First-principles data

Within PBEsol, the (101) surface of Hg2SiS4 (I-42m) (15.1 Å film) is found to have a calculated energy gap of 1.5 eV.
Within HSE06, the (11-20) facet of HfNbWC3 (P3m1) (t_film = 7.9 Å) is found to have a calculated energy gap of 0.0 eV.
Within GW (G0W0@HSE06), Sr4O3 (P-43m) is found to have a calculated energy gap of 1.1 eV.
The (100) surface of BaNi3P2 (C2/m) (19.8 Å film) was studied in r²SCAN+rVV10, where its calculated energy gap equals 0.0 eV.
Experiment gives bulk USb (NaCl type, Fm-3m) a band gap of 0 eV (metallic, no gap). The (110) surface of USb (Pm-3m) (7.8 Å film) was studied in PBEsol+SOC, where its calculated energy gap equals 0.0 eV.
Within r²SCAN, the (010) facet of Sr2YSbO6 (P21/c) (t_film = 5.9 Å) is found to have a calculated energy gap of 2.8 eV.
Within MS-PBEl, Rb2WBr6 (Fm-3m) is found to have a calculated energy gap of 0.0 eV.
The (110) surface of Cr2Rh3Zn (P4/mmm) (8.5 Å film) was studied in HSE06, where its calculated energy gap equals 0.0 eV.
The (100) surface of ScMnSi (P4/nmm) (7.5 Å film) was studied in HSE06, where its calculated energy gap equals 0.0 eV.
The (100) facet of Pd5Ni2 (I4/mmm) (t_film = 4.0 Å) was studied in r²SCAN, where its calculated energy gap equals 0.0 eV.
In the lab, FeAsSe (P21/c) shows a band gap of 0.6 eV (arsenopyrite type, ceramic, thermal gap, from resistivity at 600-900 K, resistivity vs temperature). FeAsSe (P21/c) was studied in HSE06, where its calculated energy gap equals 1.1 eV.
Within PBEsol, the (10-11) facet of KNbO3 (potassium niobate) (R-3) (t_film = 9.1 Å) is found to have a calculated energy gap of 4.0 eV.
The (010) surface of Y3CoTe (P21/m) (3.9 Å film) was studied in HISS+SOC, where its calculated energy gap equals 0.0 eV.
The (110) facet of NbRh2Al (P4/mmm) (t_film = 8.1 Å) was studied in HSE06, where its calculated energy gap equals 0.0 eV.
The (100) facet of Cs2PdHgCl6 (I4/mmm) (t_film = 3.7 Å) was studied in r²SCAN, where its calculated energy gap equals 1.8 eV.
YHf4Co5 (P4/mmm) was studied in PBEsol, where its calculated energy gap equals 0.0 eV.
The (100) surface of Cs3ReO4 (I-42m) (6.7 Å film) was studied in HSE06, where its calculated energy gap equals 2.2 eV.
Within HSEsol, the (100) facet of Sr2NbO4 (I4/mmm) (t_film = 10.0 Å) is found to have a calculated energy gap of 0.0 eV.
Within r²SCAN+rVV10, the (11-20) facet of FePt2Ni2 (R3m) (t_film = 8.0 Å) is found to have a calculated energy gap of 0.0 eV.
When bulk Zr2Ga (C16, I4/mcm) is measured, the band gap is 0 eV (a metal, no gap). The (10-10) facet of Zr2Ga (P63/mmc) (t_film = 8.3 Å) was studied in LDA, where its calculated energy gap equals 0.0 eV.
Experiment gives bulk AgAlO2 (Pna21) a band gap of 2.83 eV. Within HSE06, the (10-10) surface of AgAlO2 (P63/mmc) (7.5 Å film) is found to have a calculated energy gap of 2.4 eV.
The (110) surface of Mg4TiPt5 (P4/mmm) (8.3 Å film) was studied in HSE06, where its calculated energy gap equals 0.0 eV.
Ba2Sr8Mg (C2/m) was studied in r²SCAN, where its calculated energy gap equals 0.0 eV.
Within r²SCAN, the (100) facet of NaCaClBr2 (Cmcm) (t_film = 8.2 Å) is found to have a calculated energy gap of 4.3 eV.
Ta2NiS4 (P-3m1) was studied in v2-sregTM, where its calculated energy gap equals 0.0 eV.
When BaO (rocksalt, Fm-3m) is measured, the band gap is 4.0 eV. BaO (P63/mmc) was studied in r²SCAN+D3(BJ)-ATM, where its calculated energy gap equals 2.5 eV.
Ni3Co (P63/mmc) was studied in HSE12s (remark: doubtful: the cell isn't fully relaxed), where its calculated energy gap equals 0.0 eV.
The (101) facet of ordered In0.5Ga0.5Te (I4/mcm) (t_film = 7.8 Å) was studied in HSE06, where its calculated energy gap equals 0.7 eV.
The (11-20) facet of MgZnGa (P-6m2) (t_film = 6.5 Å) was studied in r²SCAN+D3(BJ), where its calculated energy gap equals 0.0 eV.
In the lab, MgBi2O6 (P42/mnm) shows an optical gap of 1.8 eV (diffuse reflectance). Within GW (G0W0@r²SCAN), trirutile MgBi2O6 is found to have a calculated energy gap of 1.1 eV.
BaAg2AlSe4 (I222) was studied in HSE06, where its calculated energy gap equals 0.0 eV.
Within r²SCAN, Ba2MgF6 (I4/mmm) is found to have a calculated energy gap of 7.6 eV.